Compound; experiment; Theory; Mean atomic volume [Å^3/atom]
2H-carborundum; volume = 10.34 Å³/atom (diffraction); PET-OMat-S (machine-learned potential); 11